Calculated properties

Q: What does r2SCAN meta-GGA give for a NiCu₂Zn₂(105) slab [I4/mmm] (spin-unpolarized)?
A: The WF is 4.81 eV.

Task: estimate the r2SCAN+U result for CoF2 [P42/mnm].
Answer: bulk modulus B 116 GPa
In experiments on it, the bulk modulus is 108.7 GPa.

Q: What does r2SCAN meta-GGA give for a NiIrSi₄(112) slab [I4₁/amd]?
A: The DFT-r2SCAN adsorption energy of atomic hydrogen is -0.23 eV, the adsorption energy of CO calculated with the r²SCAN functional is -0.56 eV and the E_ads(H) − E_ads(CO) (r²SCAN) is 0.33 eV.

Task: estimate the r2SCAN+rVV10 result for AlZr₃Ge₂Te₃ [P3m1].
Answer: bulk modulus B 56 GPa

Task: estimate the r2SCAN+rVV10 result for ordered Pd₂In₀.₅Al₀.₅ [Pmc2₁].
Answer: net magnetization 0.00 Bohr magnetons per atom

Q: What does HSE06 hybrid DFT give for Ni₅Ta₄O₁₅ [P3̄]?
A: The net magnetization is 0.00 Bohr magnetons per atom.

Task: estimate the r2SCAN meta-GGA result for WNi₅Cu₃ [Pmmn].
Answer: theoretical density 10.93 g/cm³, energy above the lowest-energy combination of other phases 22 meV/atom, cohesion energy 4.78 eV/atom and DOS(EF) 0.65 per eV per atom

Q: What does HSE06 hybrid DFT give for LaInN₂ [R3̄m]?
A: The calculated direct gap Eg^dir is 2.68 eV.